Calculated properties

PBEsol run on SrRuO3 (SRO) (Imma), P = 5 GPa finished: density of states at the Fermi level = 0.477 states/eV per atom, spin polarization around the Fermi energy = -0.35 %, highest spin moment of any atom = 1.162 μB, relative enthalpy ΔH vs. the Cmcm polymorph = -32.58 meV per atom; vs experimental value: SrRuO3 (perovskite, Pnma) at ambient pressure: ordered moment 1.4 μB (for Ru, neutron diffraction)
PBEsol run on MgTiAgTl (F-43m) (remark: without LO-TO splitting) finished: highest optical phonon frequency at Γ = 252 1/cm
rev-vdW-DF2 run on orthorhombic GeS (Pnma), +1.2% biaxial strain in the (100) plane finished: average volume per atom = 21.3 Å³/atom; vs experimental value: unstrained GeS (Pnma): volume 20.48 Å³/atom (diffraction)
PBEsol run on stannite-type silver zinc tin sulfide, +1.5% biaxial strain in (110), no Poisson relaxation finished: ΔE vs. the undeformed cell = 4.350 meV per atom, average of the two in-plane principal stresses (tension taken as positive) = 2.142 GPa
r²SCAN+rVV10 run on TiW2HfSi4 (Pmm2) finished: density of electronic states g(E) within roughly 0.2 eV on either side of the Fermi level = 0.374 states/eV per atom
AM05 run on cubic strontium fluoride (Fm-3m) finished: average volume per atom = 16.2 Å³/atom; vs experimental value: volume 16.26 Å³/atom (diffraction)
LDA run on MnFe3 (P4/mmm) finished: density of electronic states g(E) within roughly 0.2 eV on either side of the Fermi level = 1.295 states/eV per atom, ⟨v_F⟩ = 2.311 10⁵ m/s, spin polarization around the Fermi energy = 47.75 %, highest spin moment of any atom = 2.083 μB
PBEsol run on Ti4Si3Ge (P2/m), [001] axis strained uniaxially by -1.6% finished: lattice parameter a = 4.314 Å, b = 3.641 Å, unit-cell edge length c = 7.420 Å, mass density = 4.975 g/cm3, average nearest-neighbor distance ⟨d_NN⟩ = 2.587 Å, smallest first-neighbour distance of germanium = 2.632 Å
PBEsol run on TiTaNi2Al4 (Pmm2) finished: formation energy per atom = -0.31 eV atom⁻¹
SevenNet-0 (machine-learned potential) run on Sc2GaN3 (P-3m1) finished: formation energy per atom = -1.32 eV atom⁻¹
SevenNet-0+D3(BJ) (machine-learned potential) run on Ga8Te3Se3S2 (Cm), [010] axis strained uniaxially by +4.5% finished: ΔE vs. the undeformed cell = 8.114 meV per atom, uniaxial stress (tension positive) = 2.149 GPa
PBE run on CoAl (cobalt aluminide) (R-3m) finished: magnetization M = 0.33 μB/atom
PBE run on PtNiRu2 (C2/m) (remark: doubtful: it includes the strain energy of another functional's geometry) finished: formation energy per atom = 0.11 eV atom⁻¹
PBEsol run on MoSiC2 (P3m1) (remark: doubtful: it includes the strain energy of another functional's geometry) finished: formation energy per atom = 0.20 eV atom⁻¹
HSE06@PBE run on InGaO3 II, -2% (0001) biaxial strain finished: calculated band gap = 3.34 eV; vs experimental value: unstrained InGaO3 (β-Ga2O3 type, C2/m): band gap 3.3 eV (approximate)
rigid-ion Morse (force field) run on ScZnAlO4 (R3m), +2% biaxial strain in the (0001) plane finished: ΔE vs. the undeformed cell = 7.511 meV per atom, average of the two in-plane principal stresses (tension taken as positive) = 5.455 GPa